Li4ZrCO6 (C2, #5), pressure: 16 GPa by DFT-PBEsol -> volume 8.9 Å³/atom
tetragonal PdS by PET-OMat-S (machine-learned potential) -> volume 17.7 Å³/atom; vs expt.: volume = 17.07 Å³/atom (diffraction)
Ni4GeSi3 (Pm) by GFN1-xTB (tight binding) (remark: doubtful: it relaxed to a cell whose proportions differ from the given one's by over 8%) -> volume 13.8 Å³/atom
Ga5AlN6 (Cm, #8), +1.6% isotropic strain within the (001) plane by DFT-PBEsol -> volume 11.4 Å³/atom
Ta2Ga3 (P4/m, #83) by BLYP -> volume 17.3 Å³/atom
Pb2TeS (R-3m), +1% uniaxial strain along [11-20] by DFT-PBEsol -> volume 29.3 Å³/atom
GdRu4Ga8 (I4/mmm, #139), +1.5% isotropic strain within the (001) plane by DFT-PBEsol -> volume 15.7 Å³/atom
hcp Tc (P63/mmc) by DFT-PBE -> volume 14.4 Å³/atom; vs expt.: volume = 14.30 Å³/atom (diffraction)
LiGaTe2 (R3m, #160) by revPBE+D3(BJ) -> volume 28.0 Å³/atom
SrHfAs6 (Cm) by DFT-PBE -> volume 22.8 Å³/atom
In2Ga2SSe3 (P3m1), -2% biaxial strain in the (0001) plane by PBE+D3(BJ) -> volume 25.3 Å³/atom
ordered InP0.5As0.5 (R-3m, #166) by MACE-MPA-0 (machine-learned potential) -> volume 22.2 Å³/atom
Ti2CN (Cmmm, #65) by GFN1-xTB (tight binding) -> volume 9.5 Å³/atom
CrS3 (Ama2, #40) by DFT (LDA) -> volume 20.8 Å³/atom
FeCo3 (Pmmm, #47) by DFT-PBEsol -> volume 10.6 Å³/atom
cubic perovskite LaNiO3, pressure: 2 GPa by PET-OMat-S (machine-learned potential) -> volume 11.4 Å³/atom; vs expt.: LaNiO3 (R-3c) at ambient pressure: volume = 11.30 Å³/atom (diffraction)